| Formula | Space group | System | Functional | Volume per atom [Å3/atom] | measured |
|---|---|---|---|---|---|
| zinc-blende indium monophosphide | F-43m | biaxial ε∥ = +1%, (001) plane | DFT (PBE) | 26.8 | unstrained InP (F-43m): volume 25.27 Å³/atom (diffraction) |